Calculated properties

HfTaSn2S8 [P2/m], sheet, 1 layer by PBE+D3(BJ) → E_vac − E_F 5.7 eV
In2Ga2As3Sb [R3m], Hg substituting for Ga (site 2 of 2), 1 in 8 by MACE-MPA-0 (machine-learned potential) → substitution energy 0.7 eV
In1 Sb1 Te3, point defect Cl_Te (next to 3 In and 3 Sb) in a sheet, site fraction 1/12 by DFT (PBE) → E_vac − E_F 4.5 eV
trigonal As1 Ga1 In1 N1 [P3m1] by revPBE → DOS within ~0.2 eV of E_F 0.111 states/eV per atom
CsCl-type CsI [Pm-3m] by B3PW91 → theoretical band gap E_g 5.0 eV; vs lab value: band gap 6.2 eV
trigonal K3 Na1 O8 Se1 Te1 [P3m1] by r2SCAN+rVV10 (remark: doubtful) → reciprocal of the direction-averaged inverse hole effective mass 3.437 m_e
hexagonal Cu1 Sb1 Sr1 [P6₃/mmc], point defect Ge_Sb, site fraction 1/8 by RPBE (remark: doubtful: it includes the strain energy of another functional's geometry) → substitution energy 0.8 eV
trigonal ordered Mg₀.₅Zn₀.₅O [P3m1], point defect Ag_Zn (site 1 of 2), site fraction 1/8 by r2SCAN0 → theoretical widest gap in the density of states around E_F 2.185 eV, theoretical ε(lowest unoccupied) − ε(highest occupied) 0.000 eV, total spin moment per cell 1 Bohr magnetons, maximum site-projected spin moment 0.284 Bohr magnetons; vs lab value: Mg0.5Zn0.5O (alloy): band gap 4.5 eV (film)
NiFe [R-3m], (11-20) surface, 6.3 Å film by DFT (r2SCAN) → E_vac − E_F 4.1 eV
(100) orthorhombic Al1 As1 In2 Sb2 surface [Imm2], 8.8-Å-thick slab by hybrid DFT (HSE06) → E_vac − E_VBM 5.1 eV
cubic Fe2 Sc1 [Fd3̄m], point defect Ta_Sc, site fraction 1/8 by SevenNet-l3i5 (machine-learned potential) → substitution energy 0.2 eV
Sc4InN5 [R-3m], neutral F interstitial, 30-atom cell, from the pure elements by DFT (PBEsol) → E_f 0.9 eV
(112̄0) trigonal Al1 N2 W1 surface [P3m1], 8.9-Å-thick slab by AM05 → E_vac − E_F 3.5 eV
MgCd3 [Pm-3m], (111) surface, 5.1 Å film by DFT (PBE) → theoretical band gap E_g 0.0 eV; vs lab value: bulk MgCd3 (DO_19, P63/mmc): band gap 0 eV (a metal, no gap)
rhombohedral ordered Mg₁.₅Zn₀.₅Sn₀.₅Si₀.₅O₄ [R3m] by r2SCAN+D3(BJ)-ATM → E_f -2.5 eV/atom
Cd2PCl [P3m1], sheet, 2 layers by r2SCAN+D3(BJ) (remark: doubtful) → E_vac − E_F 4.5 eV